First-principles data

At the PBEsol+SOC level, tetragonal FeV2Si2 in P4/mbm, #127 shows a net spin moment of 0.29 μ_B/atom.
According to rVV10, BaSrGeS4 in P21/m (-2.4% uniaxial strain along [100]) has a calculated direct gap E_g,dir of 2.546 eV.
At the r2SCAN level, hexagonal Pd5AuSn3 in P63/mcm, #193 (at 2.5 GPa) shows a dilatation ΔV/V of -1.614 %.
At the HSE06 level, In3CdBi in P21/m shows a formation energy from the elements of 0.03 eV atom⁻¹.
According to MACE-MPA-0+D3(BJ) (machine-learned potential), tetragonal BeCu2I4 in I-42m, #121 (remark: without LO-TO splitting) has a maximum zone-center phonon frequency (no LO-TO splitting) of 424 cm-1.
According to HSE06, monoclinic K2ZrTiO6 in Cm, #8 (uniaxial [100] strain of +1.6%, laterally clamped) has a calculated E_gap of 3.81 eV.
At the vdW-DF3-opt1 level, orthorhombic CuSbTe2 in Cmmm, #65 shows a volume of 24.9 Å^3/atom.
At the r2SCAN level, MgLa2CrO6 in R-3 (-1.6% biaxial strain in the (0001) plane) shows a unit-cell edge length a of 5.441 Å, a c of 13.44 Å, a theoretical density of 6.505 g/cm³, an avg. NN distance r_NN of 2.014 Å, a shortest O nearest-neighbour distance of 1.902 Å and a longest O–neighbour distance in the first coordination sphere of 2.006 Å.
According to r2SCAN, tetragonal Ag12Ga3Sn in P4/mmm, #123 has a volume of 17.4 Å^3/atom.
According to r2SCAN+rVV10, triclinic C15Bi2O15W3 in P-1, #2 (at 1.5 GPa) has a volume of 15.2 Å^3/atom. As measured, C15Bi2O15W3 (P-1) at ambient pressure has a volume of 17.61 Å³/atom (diffraction).
According to r2SCAN+SOC, Ta2Ir5RuGe4 in I4/mmm (+0.8% biaxial strain in the (001) plane) has a D(E) averaged from about 0.4 eV below to about 0.4 eV above E_F of 0.462 states/eV per atom.
At the r2SCAN level, trigonal Fe3Co3Pd4 in P3m1, #156 shows a D(E) averaged from about 0.2 eV below to about 0.2 eV above E_F of 0.826 states/eV per atom, a degree of spin polarisation around E_F of -59.44 % and a largest local magnetic moment (spin contribution) of 3.131 μB.